Computed values

According to r²SCAN+rVV10, RbOs2O6 (Fd-3m) has a maximum local magnetic moment of 0.65 μ_B, a magnetization of 0.00 T, a magnitude of the spin polarization at the Fermi level of 0.0 % and an energy of the lowest non-ferromagnetic order relative to the ferromagnetic state of -54 meV per magnetic atom. At the r²SCAN+U level, NiCr2O6 (nickel chromium oxide) (P42/mnm, no. 136) shows a maximum local magnetic moment of 1.53 μ_B, a magnetization of 0.55 T, a magnitude of the spin polarization at the Fermi level of 100 % and an energy of the lowest non-ferromagnetic order relative to the ferromagnetic state of 55 meV per magnetic atom. According to r²SCAN, ThMnCoSi2 (thorium manganese cobalt silicide) (I4/mmm, no. 139) has a maximum local magnetic moment of 3.48 μ_B, a magnetization of 0.00 T, a magnitude of the spin polarization at the Fermi level of 0.0 % and an energy of the lowest non-ferromagnetic order relative to the ferromagnetic state of -40 meV per magnetic atom. At the r²SCAN level, KCr2H7 (Amm2) shows a maximum local magnetic moment of 2.12 μ_B, a magnetization of 0.00 T and an energy of the lowest non-ferromagnetic order relative to the ferromagnetic state of -48 meV per magnetic atom. At the PBEsol level, W2MnB2 (tungsten manganese boride) (P4/mbm, no. 127) shows a maximum local magnetic moment of 1.75 μ_B, a magnetization of 0.00 T, a magnitude of the spin polarization at the Fermi level of 0.0 % and an energy of the lowest non-ferromagnetic order relative to the ferromagnetic state of -31 meV per magnetic atom. According to PBEsol, NaCaCrF6 (P6322) (remark: the magnetic order is undecided) has a maximum local magnetic moment of 2.34 μ_B, a magnetization of 0.29 T and an energy of the lowest non-ferromagnetic order relative to the ferromagnetic state of 0.0 meV per magnetic atom. At the PBE level, GdAuSi (P63/mmc) shows a maximum local magnetic moment of 6.98 μ_B, a magnetization of 1.29 T, a magnitude of the spin polarization at the Fermi level of 54 % and an energy of the lowest non-ferromagnetic order relative to the ferromagnetic state of 6 meV per magnetic atom. At the r²SCAN+U level, Ni4FeO5 (nickel iron oxide) (I4/m, no. 87) shows a maximum local magnetic moment of 3.41 μ_B and a magnetization of 0.00 T. At the r²SCAN+U level, CaFe4O6 (calcium iron oxide) (Cmcm, no. 63) (remark: the magnetic order is undecided) shows a maximum local magnetic moment of 3.88 μ_B, a magnetization of 0.00 T and an energy of the lowest non-ferromagnetic order relative to the ferromagnetic state of -84 meV per magnetic atom. At the r²SCAN level, La5Pb3Se (lanthanum lead selenide) (P63/mcm, no. 193) shows a maximum local magnetic moment of 0.19 μ_B, a magnetization of 0.04 T, a magnitude of the spin polarization at the Fermi level of 80 % and an energy of the lowest non-ferromagnetic order relative to the ferromagnetic state of 13 meV per magnetic atom. According to r²SCAN+U, BeTiF4 (beryllium titanium fluoride) (I41/a, no. 88) (remark: the magnetic order is undecided) has a maximum local magnetic moment of 1.52 μ_B, a magnetization of 0.39 T and an energy of the lowest non-ferromagnetic order relative to the ferromagnetic state of 0.0 meV per magnetic atom. At the r²SCAN+U level, NaFe2F6 (sodium iron fluoride) (P312, no. 149) (remark: the magnetic order is undecided) shows a maximum local magnetic moment of 4.08 μ_B, a magnetization of 0.90 T and an energy of the lowest non-ferromagnetic order relative to the ferromagnetic state of -0.2 meV per magnetic atom. According to r²SCAN+U, NiTiO3 (nickel titanium oxide) (Imm2, no. 44) has a maximum local magnetic moment of 1.66 μ_B, a magnetization of 0.00 T and an energy of the lowest non-ferromagnetic order relative to the ferromagnetic state of -16.8 meV per magnetic atom. In experiments on NiTiO3 (trigonal, R-3), the ordered moment is 2.2 μB (for Ni, 4.2 K). In experiments on NiTiO3 (R-3), the saturation moment per atom is 0.446 μB (in a saturating field, 1.5 K, pulsed-field magnetisation). At the r²SCAN+rVV10 level, NaMnF4 (sodium manganese fluoride) (P21/c, no. 14) (remark: the magnetic order is undecided) shows a maximum local magnetic moment of 3.22 μ_B, a magnetization of 0.65 T and an energy of the lowest non-ferromagnetic order relative to the ferromagnetic state of 0.5 meV per magnetic atom. Measurements on it find an ordered moment of 3.52 μB (for Mn, 4 K, neutron powder diffraction). At the r²SCAN+U level, Co4O3(PO4)2 (P-1, no. 2) shows a maximum local magnetic moment of 2.76 μ_B, a magnetization of 0.00 T and an energy of the lowest non-ferromagnetic order relative to the ferromagnetic state of -244 meV per magnetic atom. According to r²SCAN+U+rVV10, K2MoBr4 (potassium molybdenum bromide) (P4/mmm, no. 123) has a maximum local magnetic moment of 2.86 μ_B, a magnetization of 0.00 T and an energy of the lowest non-ferromagnetic order relative to the ferromagnetic state of -68 meV per magnetic atom. According to r²SCAN+U, Mn3As2 (manganese arsenide) (P-3m1, no. 164) has a maximum local magnetic moment of 4.52 μ_B, a magnetization of 0.00 T and an energy of the lowest non-ferromagnetic order relative to the ferromagnetic state of -225.4 meV per magnetic atom. Experimentally, Mn3As2 (C2/m) has an ordered moment of 4.48 μB (for Mn, give or take 0.13, the largest of four Mn sites, at 3 K, by neutron diffraction, on a powder) and a saturation moment per atom of 0.1938 μB (magnetometry). At the PBE level, intermetallic CeNi2Bi2 (C2/m, no. 12) shows a maximum local magnetic moment of 0.46 μ_B, a magnetization of 0.00 T, a magnitude of the spin polarization at the Fermi level of 0.0 % and an energy of the lowest non-ferromagnetic order relative to the ferromagnetic state of -498 meV per magnetic atom. At the r²SCAN level, Ba2CuO2(CO3) (I-42m, no. 121) shows a maximum local magnetic moment of 0.50 μ_B and a magnetization of 0.00 T. According to r²SCAN+U, CoFeVO5 (cobalt iron vanadium oxide) (Pnma, no. 62) has a maximum local magnetic moment of 3.85 μ_B, a magnetization of 0.00 T and an energy of the lowest non-ferromagnetic order relative to the ferromagnetic state of -73 meV per magnetic atom. According to r²SCAN+U, Sr4CrOsTc2O12 (P4/m, no. 83) has a maximum local magnetic moment of 2.29 μ_B and a magnetization of 0.00 T. According to r²SCAN+rVV10, LiMnO2 (Pmmn) has a maximum local magnetic moment of 3.15 μ_B, a magnetization of 0.00 T and an energy of the lowest non-ferromagnetic order relative to the ferromagnetic state of -138 meV per magnetic atom. In the lab, LiMnO2 (Pmmn) shows an ordered moment of 3.69 μB (for Mn, 11 K, neutron powder diffraction). According to r²SCAN+rVV10, Cr2BrCl5 (Cm, no. 8) (remark: the magnetic order is undecided) has a maximum local magnetic moment of 2.71 μ_B, a magnetization of 0.38 T and an energy of the lowest non-ferromagnetic order relative to the ferromagnetic state of 0.0 meV per magnetic atom. At the r²SCAN level, EuOs4Si4 (europium osmium silicide) (I4/mmm, no. 139) shows a maximum local magnetic moment of 6.60 μ_B, a magnetization of 0.52 T, a magnitude of the spin polarization at the Fermi level of 30 % and an energy of the lowest non-ferromagnetic order relative to the ferromagnetic state of 20 meV per magnetic atom.